{"compound": "CaB2S4", "space_group": "Cccm, orthorhombic", "method": "DFT (r2SCAN)", "remark": "without LO-TO splitting", "maximum zone-center phonon frequency (no LO-TO splitting) [1/cm]": 800}
{"compound": "Ag2CuPtO4", "space_group": "P2/m, monoclinic", "method": "DFT (r2SCAN)", "remark": "without LO-TO splitting", "maximum zone-center phonon frequency (no LO-TO splitting) [1/cm]": 673}
{"compound": "CaFeV(P2O7)2", "space_group": "P1", "method": "r²SCAN+U", "remark": "without LO-TO splitting", "maximum zone-center phonon frequency (no LO-TO splitting) [1/cm]": 1256}
{"compound": "BaCo2(PO4)2", "space_group": "R-3, rhombohedral", "method": "r²SCAN+U", "remark": "without LO-TO splitting", "maximum zone-center phonon frequency (no LO-TO splitting) [1/cm]": 1166}
{"compound": "MnInWO6", "space_group": "P42nm, tetragonal", "method": "r²SCAN+U", "remark": "has imaginary modes; without LO-TO splitting", "maximum zone-center phonon frequency (no LO-TO splitting) [1/cm]": 846}
{"compound": "Tl3AsS4", "space_group": "Pnma, orthorhombic", "method": "r²SCAN+rVV10", "remark": "without LO-TO splitting", "maximum zone-center phonon frequency (no LO-TO splitting) [1/cm]": 410}
{"compound": "Mn2(PO4)Cl", "space_group": "Pna21, orthorhombic", "method": "r²SCAN+U", "remark": "without LO-TO splitting", "maximum zone-center phonon frequency (no LO-TO splitting) [1/cm]": 1081}
{"compound": "KMnCl3·2H2O", "space_group": "P-1, triclinic", "method": "r²SCAN+U", "remark": "without LO-TO splitting", "maximum zone-center phonon frequency (no LO-TO splitting) [1/cm]": 3560}
{"compound": "cubic cadmium monosulfide", "space_group": "F-43m, cubic", "experiment": "CdS (F-43m): highest zone-centre phonon 246 cm⁻¹ (film, 4.1 nm, 100 K, in situ resonant Raman)", "method": "DFT (r2SCAN)", "remark": "without LO-TO splitting", "maximum zone-center phonon frequency (no LO-TO splitting) [1/cm]": 228}
{"compound": "CuGaRhO4", "space_group": "P4122, tetragonal", "method": "DFT (r2SCAN)", "remark": "without LO-TO splitting", "maximum zone-center phonon frequency (no LO-TO splitting) [1/cm]": 624}
{"compound": "C4H14Cl4HgN2", "space_group": "P21/c", "method": "r²SCAN+rVV10", "remark": "without LO-TO splitting", "maximum zone-center phonon frequency (no LO-TO splitting) [1/cm]": 3347}
{"compound": "YAuTe2", "space_group": "R3m", "method": "r²SCAN+rVV10", "remark": "without LO-TO splitting", "maximum zone-center phonon frequency (no LO-TO splitting) [1/cm]": 168}